Compound & Symmetry & Theory & ΔEf [eV/atom] & experiment \\
\hline
tetragonal CsAuCl3 perovskite & I4/mmm, tetragonal & MS2 & -1.11 & - \\
orthorhombic silicon(IV) sulfide & - & BEEF-vdW & -0.70 & formation enthalpy = -250.6 kJ/mol (298 K) \\
Pb2MnO4 & P-421c, tetragonal & MS2 & -1.50 & - \\
AlB2-type tantalum diboride & - & AM05 & -0.74 & formation enthalpy = -209.3 kJ/mol (298 K) \\
Cu4O3 & I41/amd, tetragonal & optB88-vdW & -0.66 & - \\
mercury(II) sulfate (HgSO4) & Pmn21, orthorhombic & MACE-MPA-0 (a learned potential that was trained on PBE), at its own relaxed structure and not DFT's & -0.95 & formation enthalpy = -707.5 kJ/mol (298 K) \\
Ba2YGaTe5 & Cmc21, orthorhombic & PBE+D3 & -1.32 & - \\
FeB-type lanthanum monosilicide & - & PBEsol & -0.77 & formation enthalpy = -130 kJ/mol (298 K) \\
rock-salt sodium fluoride & - & r2SCAN & -2.95 & formation enthalpy = -575.4 kJ/mol (298 K) \\
Rb5Li6B11O22 & C2, monoclinic & optB86b-vdW & -2.46 & - \\
bismuth tellurium iodide (BiTeI) & P3m1, trigonal & r2SCAN+D3 & -0.41 & formation enthalpy = -82.58 kJ/mol (298 K, EMF data of Aliev and Babanly 2008) \\
praseodymium scandium oxide (PrScO3) & Pnma, orthorhombic & r2SCAN+D3 & -3.82 & - \\
alpha-manganous sulfate & - & PBE & -1.40 & formation enthalpy = -1064 kJ/mol (298 K) \\
HoNiSb & F-43m & PBEsol & -0.95 & - \\
alpha-anhydrous beryllium sulfate & - & BEEF-vdW & -1.79 & formation enthalpy = -288.05 kcal/mol, or -2.0818 eV/atom (α, 298 K) \\
ytterbium monoarsenide (YbAs) & Fm-3m, cubic & PBEsol & -1.18 & formation enthalpy = -61.8 kcal/mol, or -1.34 eV/atom (NaCl structure) \\
C14 Laves phase TaFe2 & - & r2SCAN & -0.08 & formation enthalpy = -57.8 kJ/mol \\
forsterite (dimagnesium silicate) & - & PBE & -2.80 & formation enthalpy = -2177 kJ/mol (298 K, Kubaschewski's thermochemical tables) \\
orthorhombic strontium zirconium trioxide & Pnma, orthorhombic & PBE & -3.29 & formation enthalpy = -1767.3 kJ/mol (298 K) \\
CdI2-type titanium(IV) telluride & - & LAK & -0.69 & formation enthalpy = -0.736 eV/atom \\
RbBiGeS4 & P21/c & rVV10 & -0.68 & - \\
thorium monosulphide (ThS) & Fm-3m, cubic & OFR2 & -1.95 & formation enthalpy = -399.6 kJ/mol, or -2.071 eV/atom (cubic, 298 K) \\
La3LuSe6 & Pnnm, orthorhombic & PBEsol & -1.99 & - \\
Ba4Ge3S9Cl2 & P63 & PBEsol & -1.42 & - \\
Pr3Ga3Ge2O10S3 & P-62c, hexagonal & HSEsol & -2.30 & - \\
wolframite-type manganese(II) molybdate & - & r2SCANh & -2.17 & MnMoO4 (C2/m): formation enthalpy = -1192 kJ/mol (298 K) \\
cubic barium metatitanate & - & PBE & -3.09 & BaTiO3 (P4mm): formation enthalpy = -397.6 kcal/mol (298 K) \\
Ba3Dy2P4S16 & Pbcn & optB86b-vdW & -1.26 & - \\
Zn3In2S6 & P3m1, trigonal & PBE & -0.64 & - \\
polydymite (trinickel tetrasulfide) & - & PET-OMATPES (a learned potential that was trained on r2SCAN), at its own relaxed structure and not DFT's & -0.47 & formation enthalpy = -301.2 kJ/mol (298 K) \\
spinel zinc gallium oxide & - & MS2 & -1.82 & - \\
Cs2ZnGe3Te8 & P212121, orthorhombic & r2SCAN+D4 & -0.48 & - \\